Simulation summary

We ran QSGW on LiSc2TaO6 (space group R3) (+1.5% biaxial strain in the (0001) plane) and found that its calculated minimum direct band gap is 7.584 eV.
We ran HSE06 hybrid DFT on chalcopyrite CuBS$_{2}$ (+1% strain along the [110] axis, no transverse cell relaxation) and found that its calculated minimum direct band gap is 2.781 eV. As measured, CuBS2 (I-42d) has an optical gap of 3.61 eV (at an unstated temperature, by diffuse reflectance, on a powder).
When AuGaSe$_{2}$ (space group P4$_{2}$/m) is calculated with r2SCAN meta-GGA, the calculated minimum direct band gap is 2.981 eV.
We ran HSE06 hybrid DFT on cubic perovskite KTaO$_{3}$ (+1% [111] uniaxial strain) and found that its calculated minimum direct band gap is 4.115 eV, its strain-induced change in total energy is 1.001 meV atom⁻¹ and its uniaxial stress σ (positive in tension) is 2.796 GPa. When unstrained KTaO3 (Pm-3m) is measured, the smallest direct gap is 4.15 eV (295 K, spectroscopic ellipsometry).
We ran WC on ordered CaTe$_{0.25}$Se$_{0.75}$ (space group Pm$\bar{3}$m) and found that its calculated minimum direct band gap is 1.812 eV.
We ran mBEEF on KIrS$_{2}$ (space group P$\bar{3}$m1) and found that its calculated minimum direct band gap is 1.833 eV.
When MoSi2-type OsAl$_{2}$ is calculated with r²SCAN0, the calculated minimum direct band gap is 2.858 eV.
When GaAlS$_{2}$Se (space group Cm) is calculated with HSE12, the calculated minimum direct band gap is 3.469 eV, the hole eff. mass (directional harmonic avg.) is 0.971 m_0, the G$_{H}$ is 22.49 GPa, the aggregate Young's modulus Y (VRH) is 54.68 GPa, the Poisson's ratio (Voigt–Reuss–Hill average) is 0.216 and the longitudinal acoustic velocity (polycrystalline average) is 4.255 km/s.
We ran HSE06 hybrid DFT on rocksalt PbSe (space group Fm$\bar{3}$m) (-3.6% [111] uniaxial strain) and found that its calculated minimum direct band gap is 0.704 eV, its strain-induced change in total energy is 5.890 meV atom⁻¹ and its uniaxial stress σ (positive in tension) is -1.718 GPa. In experiments on unstrained PbSe (rocksalt, Fm-3m), the smallest direct gap is 0.29 eV (300 K).
We ran HSE06 hybrid DFT on Ge$_{5}$SSe$_{2}$Te$_{2}$ (space group R3m) and found that its calculated minimum direct band gap is 0.870 eV and its hole eff. mass (directional harmonic avg.) is 0.411 m_0.
When Ba$_{2}$Zn$_{2}$AsSbF$_{2}$ (space group P4mm) (-1.5% [100] uniaxial strain) is calculated with PBE0-1/3, the calculated minimum direct band gap is 1.688 eV.
When wurtzite AlSb (-2.25% equibiaxial strain in (0001), other strain components zero) is calculated with GGA-PBEsol, the calculated minimum direct band gap is 1.224 eV. Experimentally, unstrained AlSb (F-43m) has a smallest direct gap of 2.2 eV (Gamma-point gap).
We ran DFT-LDA on GeSbS$_{3}$ (space group R$\bar{3}$) (lattice parameters set to GeSbSe$_{3}$ values) and found that its calculated minimum direct band gap is 0.365 eV.
When InNbO4 (space group P2/c) (+3% shear strain between [100] and [010]) is calculated with LAK, the calculated minimum direct band gap is 4.156 eV.
We ran HSE06 hybrid DFT on GaSb$_{3}$Se$_{3}$Te$_{3}$ (space group Pm) (remark: doubtful: the gap is so narrow that the bands may be crossed or inverted) and found that its calculated minimum direct band gap is 0.688 eV.
When KTlIn$_{2}$Cl$_{4}$ (space group P2/m) is calculated with DD-RSH-CAM, the calculated minimum direct band gap is 3.449 eV.